Within GGA-PBEsol, CaTiCl5 (C2/c) (-0.75% uniaxial strain along [001]) is found to have a unit-cell parameter a of 10.90 angstrom, a b lattice parameter of 7.809 angstrom, a unit cell dimension c of 9.183 angstrom, a mass per unit volume of 2.461 g/cm^3, a mean NN distance of 2.427 angstrom and a minimum distance from Ti to its nearest neighbors of 2.338 angstrom. Within rSCAN, ordered Si₀.₅Ge₀.₅ (P-3m1) is found to have a cell volume per atom of 21 Å^3/atom. As measured, BaSe (Fm-3m) has a smallest direct gap of 3.66 eV (NaCl structure, 2 K, at X). rock-salt BaSe (Fm-3m) was studied in GW (G₀W₀@PBE), where its calculated direct band gap equals 3.204 eV. In the lab, unstrained InGaZnO4 (R-3m) shows a band gap of 3.27 eV (powder, optical gap). IGZO (R3m) (+2% axial strain in the [11-20] direction) was studied in GGA-PBEsol, where its calculated bandgap energy equals 1.1 eV. PdCo₃ (R-3m) was studied in GGA-PBEsol, where its magnetization M equals 1.4 Bohr magnetons per atom. NaZnCO₃F (P-6m2) (P = 4 GPa) was studied in mBJ (remark: doubtful), where its orientationally averaged effective hole mass (harmonic average) equals 4.118 m_0. Experiment gives unstrained BaMnO3 (hexagonal, P63/mmc) an ordered moment of 3 μB (for Mn, 1.8 K). Within r²SCAN, barium manganite (R3m) (under biaxial strain of +4.5% in the (0001) plane) is found to have a maximum local spin moment of 2.795 μ_B and an average in-plane stress (tensile positive) of 10.24 GPa. MnFeGe₄ (I422) (under biaxial strain of -1% in the (100) plane) was studied in PW91, where its calculated bandgap energy equals 0.0 eV.